{"compound": "KNaAg3F5", "space_group": "#160", "method": "r2SCAN+U", "volume [Å³/atom]": 14.8}
{"compound": "Cs6PI3", "space_group": "#167", "method": "r2SCAN+rVV10", "volume [Å³/atom]": 52.7}
{"compound": "La2NiRuO6", "space_group": "P21/c", "method": "DFT (r2SCAN)", "volume [Å³/atom]": 12.3, "measured": "volume 12.28 Å³/atom (diffraction)"}
{"compound": "ScZrAs2", "space_group": "#123", "method": "DFT (r2SCAN)", "volume [Å³/atom]": 20.3}
{"compound": "YOsGe", "space_group": "#129", "method": "DFT (r2SCAN)", "volume [Å³/atom]": 20.0}
{"compound": "LiNiBeSi", "space_group": "#139", "method": "DFT (r2SCAN)", "volume [Å³/atom]": 10.1}
{"compound": "Zr2Pd3ZnIn2", "space_group": "R3m", "method": "DFT (r2SCAN)", "volume [Å³/atom]": 17.8}
{"compound": "thortveitite-type Mn2As2O7", "method": "DFT (r2SCAN)", "volume [Å³/atom]": 12.6, "measured": "volume 12.57 Å³/atom (295 K, diffraction)"}
{"compound": "rock-salt RbI", "space_group": "Fm-3m", "method": "hybrid DFT (HSE06)", "volume [Å³/atom]": 51.7, "measured": "volume 49.21 Å³/atom (diffraction)"}
{"compound": "Tb2Mg3Ni2", "space_group": "#65", "method": "DFT-PBE", "volume [Å³/atom]": 21.8, "measured": "volume 22.04 Å³/atom (295 K, diffraction)"}
{"compound": "BeCN2", "space_group": "#92", "method": "DFT-PBE", "volume [Å³/atom]": 16.2}
{"compound": "SiO2", "space_group": "#91", "method": "DFT (r2SCAN)", "volume [Å³/atom]": 14.4, "measured": "SiO2 (P3221): volume 12.58 Å³/atom (298 K, diffraction)"}